DFT-r2SCAN predicts that NiAs-type titanium(II) selenide (under biaxial strain of +2% in the (11-20) plane, other dimensions fixed) (remark: without LO-TO splitting) has a top optical phonon of 243 cm-1. r2SCAN-L predicts that ZrSi2C3 (Imm2) has a volume of 12 Å³/atom. DFT-HSE06 gives PbGeP2 (I-42d) (on the lattice of CdGeP2) a calculated band gap of 0.0 eV. DFT-HSE06 gives intermetallic PbSn (Pmna) a volume of 38 Å³/atom. DFT (LDA) predicts that In6NP4As (R3) (-1% (0001) biaxial strain) has an energy relative to the unstrained cell of 2.224 meV/atom and a mean in-plane stress, positive in tension of -1.576 GPa. When unstrained Li2O (Fm-3m) is measured, the static permittivity is 6 (at 7-15 GHz, before irradiation, microwave cavity perturbation). r2SCAN+D3(BJ) predicts that alpha-lithia (shear strain of +6.75% between the [001] and [110] directions) has a static permittivity of 7. DFT-r2SCAN predicts that intermetallic Ti2V2Ru (R-3m) has a volume of 14 Å³/atom. r2SCAN+D3(BJ) predicts that Sr2K3TlO4 (Cm) has a shear modulus (Hill average) of 14.07 GPa, a Young's modulus (Hill average) of 36.38 GPa, a highest zone-centre vibration of the computed cell of 425.4 cm⁻¹, an energy of mixing from SrTl2O2 and SrK2O2 in the R-3m structure of -95.09 meV/atom, a Poisson's ratio (Hill average) of 0.293 and a longitudinal speed of sound in a polycrystal of 3.281 km/s. HSE06+D3(BJ) gives Zr4Ta4Se3S (I4mm) (using the Ti4Ta4Se3S cell parameters) a calculated band gap of 0.0 eV. DFT-PBEsol gives barium niobium rhodium arsenide (BaNbRhAs2) (I-4m2) a density of states within about 0.2 eV of the Fermi level of 0.776 states/eV per atom, a shear modulus (Hill average) of 22.42 GPa, a Young's modulus (Hill average) of 61.33 GPa, an elastic constant C11 of 108.0 GPa, an elastic constant C12 of 81.75 GPa and an elastic constant C13 of 59.60 GPa. HSEsol gives intermetallic Ti3NbNi2 (P4/mmm) a volume of 14 Å³/atom. When SnS1.25Se0.75 (alloy, P-3m1) is measured, the optical gap is 1.71 eV (300 K, piezoreflectance). DFT (LDA) gives Sn4S5Se3 (Pm) a calculated band gap of 0.7 eV.